Simulation summary

ruthenium sesquioxide in Immm, #71 was studied in DFT-r2SCAN, where its density of states within about 0.2 eV of the Fermi energy equals 0.695 states/eV per atom, its unscreened plasma energy averaged over polarisation directions equals 2.820 eV and its ρ0λ averaged over transport directions equals 15.80 10⁻¹⁶ Ω m².
PdSi in Cmcm was studied in optB88-vdW, where its density of states within about 0.2 eV of the Fermi energy equals 0.302 states/eV per atom and its average electron speed at the Fermi level equals 5.491 10⁵ m/s.
Within AM05, Cs5H4F in R-3m, #166 (remark: doubtful: it includes the strain energy of another functional's geometry) is found to have a formation enthalpy of -0.63 eV/atom.
Within DFT-PBEsol, the Ir-Pb compound IrPb in Cmcm, #63 is found to have a V/N of 20.7 Å3/atom. In the lab, IrPb (P63/mmc) shows a volume of 19.21 Å³/atom (diffraction).
Within DFT-PBEsol, Sr2CaPd3Si6 in C2/m is found to have a bulk modulus K of 81 GPa.
the Ba-Cd-Pb compound BaCdPb in P6_3/mmc, #194 was studied in DFT-r2SCAN, where its minimum optical phonon frequency ω_min at the Γ point (imaginary modes negative) equals -27.70 cm-1.
Y2Mn2IrRuGe4 in C222, #21 was studied in DFT-r2SCAN, where its formation enthalpy equals -0.73 eV/atom.
Within optB86b-vdW, the Ag-Hf-Zn compound Ag2HfZn3 in P4/mmm, #123 is found to have a density of states within about 0.2 eV of the Fermi energy of 0.407 states/eV per atom.
the cesium potassium gallium iodide Cs2K2GaI5 in C2, #5 was studied in DFT-PBEsol, where its vt (polycrystal) equals 1.154 km s⁻¹, its ΘD (elastic) equals 106.6 K and its directional harmonic mean hole mass ⟨1/mh*⟩⁻¹ equals 1.540 m_0.
the Ba-Sr-Ca-Pt compound BaSr2CaPt in P4/mmm, #123 was studied in DFT-HSE06, where its calculated VBM–CBM gap equals 0.00 eV.
the rubidium sodium oxide RbNaO in F-43m, #216 was studied in DD-PBE0, where its onset of the high-absorption region (α ≥ 10/μm) equals 4.342 eV, its reflectivity at 589 nm equals 6.885 %, its RI at 589 nm equals 1.712, its extinction coefficient k at 589 nm equals 0.000, its RI at 193 nm equals 1.784 and its extinction coefficient k at 193 nm equals 0.762.
Within DFT-r2SCAN, Cu2GaAlSeS3 in P1, #1 is found to have a V/N of 19.2 Å3/atom.
Within r2SCAN+rVV10, the lanthanum zinc silicide LaZnSi in Imma, #74 is found to have a density of states within about 0.2 eV of the Fermi energy of 0.469 states/eV per atom.
the Fe-Co-Pt-Ni compound Fe2CoPtNi2 in P4mm, #99 ((110) in-plane biaxial strain of -2.4%) was studied in DFT-r2SCAN, where its perpendicular strain ε⊥ along the (110) normal equals 3.793 %.
titanium mononitride ([001]–[110] shear strain: +2.4%) was studied in DFT-r2SCAN, where its electrical resistivity at 300 K equals 16.6 uOhm cm. In experiments on unstrained TiN (face-centred cubic, Fm-3m), the resistivity is 21.7 μΩ cm.
Within SG4, the hafnium aluminum silicide Hf2AlSi2 in Immm, #71 ((010) in-plane biaxial strain of -0.8%) is found to have a density of states within about 0.2 eV of the Fermi energy of 0.396 states/eV per atom, a total energy per atom referenced to zero strain of 1.862 meV per atom and a direction-averaged in-plane stress σip (positive for tension) of -2.197 GPa.